DFT results

With DFT-PBE, we obtain for Zn substituting for Na (Zn_Na) (site 2 of 2) in Na2NbO6Ta (R3, rhombohedral) (sublattice concentration 1/6) an a-axis lattice constant of 5.488 Å, a unit cell dimension c of 13.84 Å, an average nearest-neighbor distance at the 6-coordinate dopant site of 2.379 Å and a relative change in volume per atom of -1.948 %. Calculations on a (111) surface slab of Rb2S (with a thickness of about 9 Å) with DFT-PBE yield an a-axis lattice constant of 5.537 Å, an average nearest-neighbour interatomic distance of 3.391 Å and a z_max − z_min of the atomic positions of 6.798 Å. Calculations on AlN2Sc (R3m, rhombohedral) with DFT-r2SCAN yield an a-axis lattice constant of 3.259 Å and a unit cell dimension c of 16.25 Å. Calculations on C4Fe3Os (R3, rhombohedral) with DFT (LDA) yield an a-axis lattice constant of 5.848 Å, a unit cell dimension c of 6.953 Å, a ρ of 9.818 g/cm^3, an average nearest-neighbour interatomic distance of 1.875 Å and an average distance from Os to its 4 nearest neighbors of 2.001 Å. Calculations on TiPtSi (F-43m) with DFT-PBE yield an a-axis lattice constant of 5.895 Å. Calculations on Ni2Pd (Immm, orthorhombic) with DFT-PBEsol yield an a-axis lattice constant of 2.605 Å, a length of lattice vector b of 3.523 Å, a unit cell dimension c of 7.776 Å, a ρ of 10.42 g/cm^3, an average nearest-neighbour interatomic distance of 2.513 Å and a minimum atomic pair distance r_min of 2.497 Å. Calculations on a (110) surface slab of AlNi (with a thickness of about 8 Å) with DFT-PBEsol yield an a-axis lattice constant of 2.863 Å, a length of lattice vector b of 4.049 Å, an average nearest-neighbour interatomic distance of 2.430 Å and a z_max − z_min of the atomic positions of 6.217 Å. With DFT-PBE, we obtain for Si substituting for In (site 1 of 2) in InGaAlN3 (Cm) (1 in 6) an a-axis lattice constant of 12.10 Å, a length of lattice vector b of 3.270 Å, a unit cell dimension c of 7.811 Å, an average nearest-neighbor distance at the 4-coordinate dopant site of 1.804 Å and a relative change in volume per atom of -2.103 %. Calculations on cristobalite-type BO4P with DFT-r2SCAN yield an a-axis lattice constant of 4.355 Å and a unit cell dimension c of 6.662 Å. Experiment gives it a = 4.342, c = 6.645 Å (tetragonal). With DFT-PBEsol, we obtain for Ti substituting for Nb (Ti_Nb) (site 2 of 3) in C2NbTa (P1, triclinic) (sublattice concentration 1/6) an a-axis lattice constant of 3.136 Å, a length of lattice vector b of 5.431 Å, a unit cell dimension c of 8.293 Å, an average nearest-neighbor distance at the 6-coordinate dopant site of 2.200 Å and a relative change in volume per atom of -0.764 %. Calculations on CoNi3Si8 (Pm-3m, cubic) with DFT-PBE yield an a-axis lattice constant of 5.406 Å. Calculations on Hg substituting for In (12-fold site) in LaRhIn5 (P4/mmm) (1 in 20) with DFT-r2SCAN yield an a-axis lattice constant of 4.708 Å, a unit cell dimension c of 7.629 Å, an average nearest-neighbor distance at the 12-coordinate dopant site of 3.324 Å and a relative change in volume per atom of -0.249 %. With DFT-PBEsol, we obtain for Mg substituting for In (Mg_In) in Ge2In2O7 (Fd-3m, cubic) (sublattice concentration 1/8) an a-axis lattice constant of 9.749 Å, an average nearest-neighbor distance at the 2-coordinate dopant site of 2.049 Å and a relative change in volume per atom of -0.526 %. With DFT-r2SCAN, we obtain for Se substituting for P (Se_P) in LaP2Ru2 (I4/mmm, tetragonal) (sublattice concentration 1/10) an a-axis lattice constant of 4.030 Å, a unit cell dimension c of 11.06 Å, an average nearest-neighbor distance at the 4-coordinate dopant site of 2.456 Å and a relative change in volume per atom of 1.153 %. With DFT-PBE, we obtain for Te substituting for Br (Te_Br) (site 3 of 3) in Br4Cs2Zn (Pnma, orthorhombic) (sublattice concentration 1/16) an a-axis lattice constant of 10.46 Å, a length of lattice vector b of 7.883 Å, a unit cell dimension c of 14.21 Å, a ⟨d_NN⟩ at the dopant site of 2.587 Å and a relative change in volume per atom of 1.223 %. With DFT-PBE, we obtain for GeMgN2 (P3m1, trigonal) an a-axis lattice constant of 3.244 Å and a unit cell dimension c of 5.418 Å. Calculations on C2NbSi (R3m, rhombohedral) with DFT-PBE yield an a-axis lattice constant of 3.206 Å and a unit cell dimension c of 16.70 Å. Calculations on Li3PS2Se2 (Fmm2) with DFT-PBE yield an a-axis lattice constant of 8.157 Å, a length of lattice vector b of 8.193 Å, a unit cell dimension c of 10.35 Å, a ρ of 2.631 g/cm^3, an average nearest-neighbour interatomic distance of 2.268 Å and a minimum atomic pair distance r_min of 2.073 Å. With DFT-r2SCAN, we obtain for As substituting for Te (As_Te) (next to 1 Bi and 2 Sb) in a sheet of Bi2Sb2SeTe5 (20% As-doped) an a-axis lattice constant of 4.146 Å, a length of lattice vector b of 7.333 Å, a z_max − z_min of the atomic positions of 7.778 Å, an average nearest-neighbor distance at the 3-coordinate dopant site of 2.770 Å and a ΔA_atom/A_atom of -5.384 %. With DFT-PBE, we obtain for vacancy-ordered double perovskite Br6Rb2Sn (Fm-3m, cubic) an a-axis lattice constant of 10.99 Å, a ρ of 3.845 g/cm^3, an average nearest-neighbour interatomic distance of 2.924 Å and a minimum atomic pair distance r_min of 2.649 Å. Measurements on Br6Rb2Sn (Fm-3m) find a = 10.678 Å (powder X-ray diffraction). With PBE+D3(BJ), we obtain for MoSSe7W3 (P3m1, trigonal) an a-axis lattice constant of 3.263 Å and a unit cell dimension c of 25.39 Å. Calculations on Ba substituting for La in CaCu5-type LaNi5 (P6/mmm) (16.7% Ba) with DFT-PBE yield an a-axis lattice constant of 5.029 Å, a unit cell dimension c of 3.979 Å, an average nearest-neighbor distance at the 18-coordinate dopant site of 3.147 Å and a relative change in volume per atom of 0.965 %. Calculations on Ge substituting for Ga (Ge_Ga) (site 2 of 2) in AlAs4Ga3 (P-42m, tetragonal) (biaxial ε_∥ = -1.2% on (001), doping level 1/12) with DFT-r2SCAN yield an a-axis lattice constant of 5.612 Å, a unit cell dimension c of 5.762 Å, an average nearest-neighbor distance at the 4-coordinate dopant site of 2.506 Å and a relative change in volume per atom of 0.731 %. With DFT-PBEsol, we obtain for N substituting for C (N_C) in 3C-CSi (F-43m, cubic) (3.7% N-doped) an a-axis lattice constant of 4.351 Å, an average nearest-neighbor distance at the 4-coordinate dopant site of 1.912 Å and a relative change in volume per atom of -0.528 %. Calculations on AlAsGaSb (Pmm2, orthorhombic) (in-plane biaxial strain of -3%, (001)-oriented, i.e. {001} in the tetragonal setting) with DFT-PBE yield an a-axis lattice constant of 4.103 Å, a length of lattice vector b of 4.110 Å and a unit cell dimension c of 6.144 Å. With DFT-PBEsol, we obtain for a sheet of C an a-axis lattice constant of 9.833 Å and a z_max − z_min of the atomic positions of 0.000 Å. With DFT-PBE, we obtain for D022 Ni3V (I4/mmm, tetragonal) an a-axis lattice constant of 3.529 Å and a unit cell dimension c of 7.214 Å. When it is measured, a = 3.55 Å (TiAl3 type (DO22)). Calculations on Cl4Hf (P2/c, monoclinic) with PBE+D3(BJ) yield an a-axis lattice constant of 6.310 Å, a length of lattice vector b of 7.385 Å, a unit cell dimension c of 6.176 Å, a ρ of 3.900 g/cm^3, an average nearest-neighbour interatomic distance of 2.376 Å and a lattice angle β of the conventional cell of 108.6 °. Experimentally, it has a = 6.327, b = 7.377, c = 6.2 Å (diffraction, on the paper's own axes) and a density of 3.9 g/cm³. With DFT-PBEsol, we obtain for P substituting for C (4-fold site) in InAl3C3 (P-6m2) (1 in 12) an a-axis lattice constant of 3.437 Å, a unit cell dimension c of 9.567 Å, an average nearest-neighbor distance at the 4-coordinate dopant site of 2.329 Å and a relative change in volume per atom of 3.412 %. Calculations on GeRuTi (P4/nmm, tetragonal) with DFT-PBEsol yield an a-axis lattice constant of 3.945 Å and a unit cell dimension c of 6.061 Å. Calculations on Ni substituting for Rh (Ni_Rh) (4-fold site) in As4MgRh6 (P-6m2, hexagonal) (sublattice concentration 1/18) with DFT-PBEsol yield an a-axis lattice constant of 7.235 Å, a unit cell dimension c of 3.612 Å, an average nearest-neighbor distance at the 4-coordinate dopant site of 2.402 Å and a relative change in volume per atom of -0.612 %. Calculations on GeSi (Pmm2, orthorhombic) with DFT-PBE yield an a-axis lattice constant of 3.975 Å, a length of lattice vector b of 7.940 Å and a unit cell dimension c of 5.599 Å.